| compound | space group | system | method | result | lab value |
|---|---|---|---|---|---|
| monoclinic PbGe2F6 | C2/m | - | GGA-PBEsol | m_h* (harmonic average over directions) 1.316 m_0 | - |
| PbSe2 | Pa-3 | +2.4% biaxial strain in the (111) plane | GGA-PBEsol | atomic volume 30.6 A^3/atom | - |
| tetragonal Hg3Zn4S7 | I-4m2 | - | TASK | effective mass of electrons 0.19 m_0 | - |
| Co2GaGe | Fm-3m | +3% biaxial strain in the (001) plane | rev-vdW-DF2 | net spin moment 0.30 μB/atom | - |
| orthorhombic CaAuIn2 | Cmcm | - | MACE-MPA-0 (machine-learned potential) | atomic volume 24.5 A^3/atom | volume = 23.29 Å³/atom (diffraction) |
| full-Heusler CrCo2Al | - | -1% biaxial strain in the (001) plane | GGA-PBEsol | net spin moment 0.75 μB/atom | unstrained CrCo2Al (Fm-3m): saturation moment per atom = 0.388 μB |
| monoclinic ZnInAl3 | Cm | - | GGA-PBEsol | density of states N(E) averaged over approximately E_F ± 0.2 eV 0.424 states/eV per atom; polycrystalline shear modulus in the Voigt-Reuss-Hill approximation 16.16 GPa; E_VRH 44.65 GPa; VRH Poisson's ratio 0.381; polycrystalline P-wave velocity 4.306 km s⁻¹; polycrystalline transverse sound velocity 1.885 km s⁻¹ | - |
| tetragonal RbScO2 | P4/nmm | at 3 GPa | r²SCAN | ε_s 7.7 | - |